DFT results

- zirconium niobium molybdenum phosphide ZrNbMoP3 (space group R3, rhombohedral): PET-MAD-S 1.6 (machine-learned potential) average volume per atom 16.1 Å³ per atom
- Au3Ag3Al2 intermetallic (space group P-62m, hexagonal): DFT-LDA near-Fermi-level density of states (DOS, window half-width ≈ 0.2 eV) 0.234 states/eV per atom
- magnesium zinc cadmium sulfide Mg4ZnCdS6 (space group C2/m, monoclinic), at 15 GPa: DFT-LDA average volume per atom 15.1 Å³ per atom
- ordered Ge0.75Sn0.25Te (space group I-42m, tetragonal), on the lattice of Cd3SnTe4: HSE06 hybrid DFT calculated bandgap 0.00 eV
- titanium niobium phosphide TiNbP2 (space group R3m, rhombohedral), on the lattice of ScNbP2: r2SCAN meta-GGA near-Fermi-level density of states (DOS, window half-width ≈ 0.2 eV) 0.748 states/eV per atom, average Fermi velocity 3.122 10⁵ m/s, Drude plasma energy ħω_p averaged over directions 3.497 eV, ω_p (basal plane) 3.342 eV, Drude plasma energy ħω_p along the c axis 3.788 eV, ρ_0λ averaged over transport directions 13.49 10⁻¹⁶ Ω m²
- Pb7Sn3 (space group C2/m), -2% biaxial strain in the (001) plane: PET-OMAD-S (machine-learned potential) average volume per atom 28.6 Å³ per atom
- Ti2Se3 (space group R-3c), +1% biaxial strain in the (0001) plane: HISS (remark: doubtful) calculated E_g^dir 1.652 eV
- MgZrIrMn intermetallic (space group F-43m, cubic): DFT (PBEsol) enthalpy of formation -0.28 eV atom⁻¹
- CdGeAs2 (space group P-4m2, tetragonal): HSE06 hybrid DFT (remark: doubtful: it includes the strain energy of another functional's geometry) enthalpy of formation -0.09 eV atom⁻¹; vs measured: CdGeAs2 (I-42d): formation enthalpy -64.8 kJ/mol
- PtCaAs2O8 (space group C2/m, monoclinic), +1% biaxial strain in the (001) plane: DFT (PBEsol) total (electronic + ionic) dielectric constant 12.7
- YZrSn intermetallic (space group P4/nmm, tetragonal): OFR2 near-Fermi-level density of states (DOS, window half-width ≈ 0.2 eV) 0.740 states/eV per atom
- Y3Au3Ag3Al2Ga (space group Imm2): r2SCAN meta-GGA mass per unit volume 9.226 g/cm3, mean distance to the closest neighbouring atom 2.869 Å, lattice constant a 4.771 Å, unit-cell edge length b 14.39 Å, lattice parameter c 6.840 Å, mean bond length at the Al site for 8-fold coordination 2.886 Å
- PbGeSiN4 (space group Imma): DFT (PBEsol) (remark: doubtful) κ_l,avg (300 K) 6.775 W/m-K
- K2TeCl4I2 (space group I4/m, tetragonal): r2SCAN meta-GGA lowest zone-centre optic mode frequency (negative when imaginary) 28.70 cm^-1, average high-frequency dielectric constant 3.618, mean long-wavelength refractive index 1.902, birefringence n_∥ − n_⊥ relative to the optic axis 0.288
- BaSO3 (space group P21/m, monoclinic), on the lattice of BaSeO3: HISS calculated E_g^dir 6.602 eV
- CsLuSe2 (space group P-3m1): HSE06 hybrid DFT calculated bandgap 2.80 eV
- ordered Mg1.5Cd0.5Cu (space group P4/mmm, tetragonal): r2SCAN meta-GGA average volume per atom 17.0 Å³ per atom
- SnHgAg2TeSe3 (space group Cm, monoclinic): HSE06 hybrid DFT (remark: doubtful: the gap is so narrow that the bands may be inverted) conduction-band effective mass 0.04 m₀
- ordered Na0.5Li0.5InTe2 (space group I-4, tetragonal): HISS calculated E_g^dir 2.467 eV
- CoSF (space group P3m1, trigonal), on the lattice of IrSF: r²SCAN+rVV10 calculated bandgap 0.80 eV
- Hf3Zr2S6Se4 (space group P3m1): HSE06+D3(BJ) conduction-band effective mass 0.65 m₀
- tungsten palladium nickel germanide WPdNi2Ge2 (space group P4mm, tetragonal): r2SCAN meta-GGA near-Fermi-level density of states (DOS, window half-width ≈ 0.2 eV) 0.750 states/eV per atom
- Ge5Si (space group I-4m2, tetragonal), -0.8% biaxial strain in the (001) plane: DFT (PBEsol) calculated bandgap 0.32 eV
- barium yttrium zirconium oxide Ba2YZrO6 (space group C2/m, monoclinic), +1.2% biaxial strain in the (001) plane: r2SCAN meta-GGA average volume per atom 16.1 Å³ per atom
- CdAg2SiSe4 (space group Pmn21, orthorhombic): PET-OMat-S (machine-learned potential) Θ_D (elastic) 185.1 K
- trigonal BaSi2 (space group P-3m1, trigonal), at 2 GPa: r2SCAN meta-GGA bulk elastic modulus 64 GPa; vs measured: BaSi2 (Pnma): bulk modulus 27.94 GPa (powder, high-pressure X-ray diffraction)
- ZrLi2RbKTe4 (space group P2, monoclinic): PET-OMAD-S (machine-learned potential) average volume per atom 33.9 Å³ per atom
- ordered Mg0.5Zn0.5S0.25Te0.75 (space group Pmm2, orthorhombic): SCAN (remark: doubtful: it includes the strain energy of another functional's geometry) mixing energy relative to Mg4STe3 and Zn4STe3 in the Pmm2 structure 18.67 meV atom⁻¹
- LaAu5 intermetallic (space group F-43m, cubic): DFT (PBEsol) near-Fermi-level density of states (DOS, window half-width ≈ 0.2 eV) 0.494 states/eV per atom, shear modulus (VRH average) 29.82 GPa, VRH Young's modulus 83.28 GPa, single-crystal elastic constant C11 171.5 GPa, single-crystal elastic constant C12 115.6 GPa, single-crystal elastic constant C44 31.16 GPa
- ZrIn2Ga intermetallic (space group I4/mmm, tetragonal), at 0.5 GPa: PET-MAD-S 1.6 (machine-learned potential) lowest zone-centre optic mode frequency (negative when imaginary) 87.37 cm^-1
- yttrium indium gallium nitride Y2In2GaN5 (space group R-3m, rhombohedral): MACE-MPA-0 (machine-learned potential) single-crystal elastic constant C44 61.15 GPa, Poisson's ratio (Voigt–Reuss–Hill average) 0.327, polycrystalline longitudinal sound velocity 5.763 km/s, isotropic aggregate V_S 2.921 km/s, Θ_D (elastic) 413.7 K
- MgRhCu2 (space group I-4m2): PET-OMAD-S (machine-learned potential) shear modulus (VRH average) 48.09 GPa, VRH Young's modulus 129.0 GPa, single-crystal elastic constant C11 172.7 GPa, single-crystal elastic constant C12 112.3 GPa, single-crystal elastic constant C13 123.7 GPa, single-crystal elastic constant C33 157.6 GPa